Calculated properties

When hexagonal close-packed Ge is calculated with MACE-MPA-0 (machine-learned potential), the average volume per atom is 19.6 A^3/atom. When Ge (Fd-3m) is measured, the volume is 22.63 Å³/atom (diffraction). We ran PET-OMat-S (machine-learned potential) on Ga2InAs2Sb (Imm2) (biaxial ε_∥ = -1%, (001) plane) and found that its average volume per atom is 27.4 A^3/atom. When BiS2 (P63/mmc) is calculated with r2SCAN+D4, the average volume per atom is 24.2 A^3/atom. When Al2B4N5P (P3m1) (at 3 gigapascals) is calculated with r2SCAN+D3(BJ), the average volume per atom is 11.0 A^3/atom. When SnGa2CdO6 (P-6m2) (at 9 gigapascals) is calculated with DFT (LDA), the average volume per atom is 11.6 A^3/atom. We ran DFT-PBEsol on MnFeNi6 (P4/mmm) (+1.5% biaxial strain in the (100) plane) and found that its average volume per atom is 10.9 A^3/atom. We ran DFT-PBE on In4PSb3 (Amm2) and found that its average volume per atom is 33.8 A^3/atom. We ran MACE-MPA-0 (machine-learned potential) on MgCdZn2S4 (P3m1) and found that its average volume per atom is 22.4 A^3/atom. When BaPSe3 (P21/c) is calculated with PET-OMat-S (machine-learned potential), the average volume per atom is 30.4 A^3/atom. Experiment gives BaPSe3 (P21/c) a volume of 28.68 Å³/atom (diffraction). When GaAlTl2SSe3 (P3m1) is calculated with PBE+D3(BJ), the average volume per atom is 26.3 A^3/atom. When TaSbO5 (I4mm) is calculated with DFT-PBEsol, the average volume per atom is 18.7 A^3/atom. We ran DFT-PBE on CdHgSTe (P3m1) (-0.5% uniaxial strain along [0001]) and found that its average volume per atom is 31.3 A^3/atom. When L12 Ni3Co is calculated with DFT-r2SCAN, the average volume per atom is 10.6 A^3/atom. We ran GFN1-xTB (tight binding) on Ge7Si (P3m1) and found that its average volume per atom is 24.0 A^3/atom. We ran GFN1-xTB (tight binding) on Si3CGe2 (Imm2) and found that its average volume per atom is 18.2 A^3/atom. We ran DFT-PBE on Ag3LiO2 (R-3m) and found that its average volume per atom is 16.7 A^3/atom. Measurements on Ag3LiO2 (Ibam) find a volume of 14.10 Å³/atom (diffraction).